Calculated properties

Heusler Ru2MnGa in Fm-3m | DFT-PBE | volume per atom: 13.4 Å³ per atom
potassium hydroxide in P21/c | vdW-DF2 | volume per atom: 14.9 Å³ per atom; vs experiment: volume 14.04 Å³/atom (diffraction)
Li2SO4·H2O in P21 | DFT-PBEsol | volume per atom: 10.3 Å³ per atom; vs experiment: volume 10.33 Å³/atom (diffraction)
nickel(II) carbonate in R-3c | MS2 | volume per atom: 8.9 Å³ per atom; vs experiment: volume 9.05 Å³/atom (diffraction)
PdH in Fm-3m | MS2 | volume per atom: 8.5 Å³ per atom; vs experiment: volume 8.12 Å³/atom (diffraction)
KIn(TeO3)2 in Pnma | SCAN | volume per atom: 16.1 Å³ per atom; vs experiment: volume 16.01 Å³/atom (298 K, diffraction)
aragonite (calcium carbonate) | revPBE | volume per atom: 12.2 Å³ per atom; vs experiment: volume 12.52 Å³/atom (diffraction)
Ba2GdInTe5 in Cmc21 | DFT-PBEsol | volume per atom: 35.1 Å³ per atom; vs experiment: volume 35.32 Å³/atom (153 K, diffraction)
Cs3Nb2AsSe11 in Cc | r²SCAN0 | volume per atom: 32.8 Å³ per atom; vs experiment: volume 31.08 Å³/atom (diffraction)
magnesiochromite (magnesium chromite) | DFT-PBEsol | volume per atom: 10.2 Å³ per atom; vs experiment: volume 10.33 Å³/atom (diffraction)
NaInTe2 in I4/mcm | DFT-r2SCAN | volume per atom: 31.8 Å³ per atom; vs experiment: volume 31.53 Å³/atom (diffraction)
alpha-MnS in Fm-3m | DFT-PBEsol | volume per atom: 15.6 Å³ per atom; vs experiment: volume 17.82 Å³/atom (diffraction)
strontium tetraborate in Pmn21 | DFT-r2SCAN | volume per atom: 8.4 Å³ per atom; vs experiment: volume 8.37 Å³/atom (diffraction)
thorium(IV) nitride in R-3m | DFT-PBEsol | volume per atom: 16.5 Å³ per atom; vs experiment: volume 16.94 Å³/atom (diffraction)
tetragonal ADA (ADA) | r²SCANh | volume per atom: 9.3 Å³ per atom; vs experiment: volume 9.53 Å³/atom (diffraction)
yellow-phase CsSnI3 in Pnma | AM05 | volume per atom: 45.8 Å³ per atom; vs experiment: volume 43.59 Å³/atom (300 K, diffraction)
zinc selenite in Pbca | r²SCAN+rVV10 | volume per atom: 13.1 Å³ per atom; vs experiment: volume 13.40 Å³/atom (diffraction)
C15 TaCo2 in Fd-3m | revTPSS | volume per atom: 12.2 Å³ per atom; vs experiment: volume 12.59 Å³/atom (diffraction)
YCd4O(BO3)3 in Cm | vdW-DF3-opt2 | volume per atom: 11.9 Å³ per atom; vs experiment: volume 11.94 Å³/atom (293 K, diffraction)
KSi2P3 in C2/c | B3LYP | volume per atom: 23.6 Å³ per atom; vs experiment: volume 22.44 Å³/atom (296 K, diffraction)
antifluorite magnesium stannide in Fm-3m | vdW-DF3-opt2 | volume per atom: 25.8 Å³ per atom; vs experiment: volume 25.73 Å³/atom (diffraction)
TiB in Pnma | RPBE | volume per atom: 10.9 Å³ per atom; vs experiment: volume 10.67 Å³/atom (diffraction)
Hf3Si2 in P4/mbm | PET-OMATPES (a learned potential that was trained on r²SCAN), at its own relaxed structure and not DFT's | volume per atom: 17.9 Å³ per atom
NaMgF3 in Pnma | vdW-DF2 | volume per atom: 11.8 Å³ per atom; vs experiment: volume 11.20 Å³/atom (175 K, diffraction)
Tl2TeI6 in P21/c | MS2 | volume per atom: 41.5 Å³ per atom; vs experiment: volume 40.12 Å³/atom (diffraction)
YNiGe3 in Cmmm | DFT (LDA) | volume per atom: 17.0 Å³ per atom
cubic rubidium calcium fluoride | DFT (LDA) | volume per atom: 16.4 Å³ per atom; vs experiment: volume 17.56 Å³/atom (diffraction)
potassium periodate in I41/a | DFT-HSE06 | volume per atom: 17.9 Å³ per atom; vs experiment: volume 17.49 Å³/atom (diffraction)
goslarite (ZnSO4·7H2O) | vdW-DF3-opt2 | volume per atom: 8.7 Å³ per atom
titanium aluminum carbide 312 in P63/mmc | revPBE | volume per atom: 12.9 Å³ per atom
cubic cesium tin(IV) bromide | revPBE | volume per atom: 45.4 Å³ per atom
NiSO4 in Cmcm | DFT-r2SCAN | volume per atom: 10.6 Å³ per atom; vs experiment: volume 10.68 Å³/atom (diffraction)